First-principles data

Formula, Space group, System, measured, Functional, Remark, Result
SrCaMn₂O₆, Pmn2₁, pH: 7, -, "a Pourbaix diagram (r²SCAN+U, with tabulated energies of ions and oxides)", -, "driving force to decompose in water at pH 7 and 1.23 V 0.21 eV per atom; share of its atoms other than O and H that dissolve or leave as gas at pH 7 and 1.23 V 50 %; volume of the solids with oxygen that it turns into at pH 7 and 1.23 V, over its own 0.5"
NdAlH6, R-3m, -, -, r²SCAN, 4f moments left out, net moment 0.0 μB/atom
TaNi₂Be₃, P6/mmm, -, -, r²SCAN, -, volume 10 Å³/atom
ZnAl₂Se₄, I4̄2m, -, ZnAl2Se4 (I-4): volume 23.58 Å³/atom (diffraction), HSE, -, volume 24 Å³/atom
Cs₄HgSb₂, R3̄m, -, -, r²SCAN+rVV10, -, calculated least direct gap 1.31 eV
Fe₅V₃O₁₂, C2, -, -, r²SCAN+U, -, volume 11 Å³/atom
EuSiF6, P-31c, -, -, r²SCAN, -, calculated least direct gap 1.36 eV
Cr₂VO₃(OH)₃, Cm, -, -, r²SCAN+U+rVV10, -, calculated band gap 1.7 eV
CsB₂F₇, Cm, -, -, HSE, -, energy of formation -3.1 eV/atom
K2PtCl6-type Rb₂PbCl₆, -, -, -, GGA-PBE, -, density 3.33 g/cm³; energy above competing phases -8 meV/atom; cohesive energy 2.80 eV/atom
CaBe2Ge2, P4/nmm, -, volume 16.03 Å³/atom (diffraction), GGA-PBE, -, volume 16 Å³/atom
AlSeCl₇, R3m, -, -, r²SCAN+D4, -, density 1.94 g/cm³
Co2ZnGe, Fm-3m, -, -, GGA-PBE, -, volume 12 Å³/atom
Li₄BeZnGe₂, R3m, -, -, r²SCAN, -, volume 13 Å³/atom
TlInTe₂, I4̄m2, -, -, GGA-PBE, -, energy of formation -0.3 eV/atom
CeTa₂B₂, Pmmn, non-spin-polarized, -, GGA-PBE, -, energy of formation -0.5 eV/atom